DFT results

Calculations on the (100) surface of SnGe in C2/m with r2SCAN yield an ionisation energy of 4.7 eV. With r2SCAN+rVV10, we obtain for a (110) slab of MnTe (manganese telluride) in F-43m an ionisation energy of 5.8 eV. Experimentally, MnTe (P63mc) has an ionisation energy of 5 eV (film, UPS work function plus XPS valence-band maximum). Calculations on a (110) slab of half-Heusler MnLiAs with r2SCAN+rVV10 yield an ionisation energy of 4.5 eV. Calculations on the (10-10) surface of wurtzite AlN in P63mc with r2SCAN yield an ionisation energy of 5.8 eV. As measured, AlN (P63mc) has an ionisation energy of 9.5 eV (air-exposed epitaxial film, unchanged after sputter and anneal, synchrotron ARUPS). With r2SCAN, we obtain for a (110) slab of La<sub>2</sub>Re<sub>2</sub>O<sub>7</sub> (lanthanum rhenium oxide) in Fd-3m an ionisation energy of 2.9 eV. Calculations on a (010) slab of Li<sub>2</sub>HgSnSe<sub>4</sub> (lithium mercury tin selenide) in Pmn2<sub>1</sub> with r2SCAN+rVV10 yield an ionisation energy of 5.9 eV. With r2SCAN, we obtain for a (111) slab of Li<sub>4</sub>HfF<sub>8</sub> (lithium hafnium fluoride) in Pnma an ionisation energy of 8.5 eV. Calculations on a (110) slab of LaMoN<sub>3</sub> (lanthanum molybdenum nitride) in C2/c with PBEsol yield an ionisation energy of 4.9 eV. Calculations on a (131) slab of Sc<sub>2</sub>S<sub>3</sub> (scandium sulfide) in C2/m with r2SCAN+rVV10 yield an ionisation energy of 5.9 eV. Calculations on a (101) slab of KCoO<sub>2</sub> (potassium cobalt oxide) in I-42d with r2SCAN yield an ionisation energy of 3.1 eV. Calculations on a (110) slab of LiH (lithium hydride) in F-43m with r2SCAN yield an ionisation energy of 5.6 eV. Calculations on a (110) slab of Cs<sub>2</sub>CuNbS<sub>4</sub> (cesium copper niobium sulfide) in Imm2 with r2SCAN yield an ionisation energy of 4.2 eV.